First-principles data

| crystal | space group | case | method | remark | average volume per atom [Å³/atom] | observed |
|---|---|---|---|---|---|---|
| PbSrF₂I₂ | R-3m, #166 | - | PET-MAD-S 1.6+D3(BJ) (machine-learned potential) | - | 28.6 | - |
| ordered AgI₀.₅Br₀.₅ | Imma, #74 | - | PBE | - | 27.0 | - |
| ordered Ge₀.₅Si₀.₅C | P3m1, #156 | - | PBEsol | - | 11.1 | - |
| LiLaHfTiO₆ | F-43m, #216 | - | LAK | - | 12.7 | - |
| LiBiPb₂O₆ | R3, #146 | (0001) biaxial strain, ε = -0.5% | vdW-DF-C09 | - | 14.1 | - |
| ordered W₀.₈Mo₀.₂N | P-6m2, #187 | (0001) biaxial strain, ε = -1% | PBEsol | - | 9.9 | - |
| PtPd₃CuAl₃ | P4mm, #99 | (100) biaxial strain, ε = -3.6% | r2SCAN | - | 13.9 | - |
| A15 Cr₃Ir | - | +0.8% [110] uniaxial strain | r2SCAN | - | 12.2 | unstrained Cr3Ir (Pm-3n): volume = 12.71 Å³/atom (diffraction) |
| ordered ZnS₀.₂₅Se₀.₇₅ | R3m, #160 | - | PET-OMat-S (machine-learned potential) | - | 22.7 | - |
| WMo₃S₃Se₅ | P3m1, #156 | (0001) biaxial strain, ε = -3.6% | GFN1-xTB (tight binding) | doubtful: it relaxed to a cell whose proportions differ from the given one's by over 8% | 17.7 | - |
| SrFe2HfO6 | R32 | - | MACE-MPA-0 (machine-learned potential) | - | 11.8 | - |
| BAlAsSb | P3m1, #156 | - | PET-MAD-S 1.6 (machine-learned potential) | - | 20.8 | - |
| ScAl3C3 | P63/mmc | - | LDA | - | 11.3 | volume = 11.68 Å³/atom (diffraction) |
| Ni2AgSn | Fm-3m | - | r2SCAN | - | 14.3 | - |
| cubic CsPbBr₃ | - | - | PBE | - | 43.9 | volume = 40.45 Å³/atom (diffraction) |
| TiRu₃Al₆ | Amm2, #38 | - | PBEsol | - | 14.0 | - |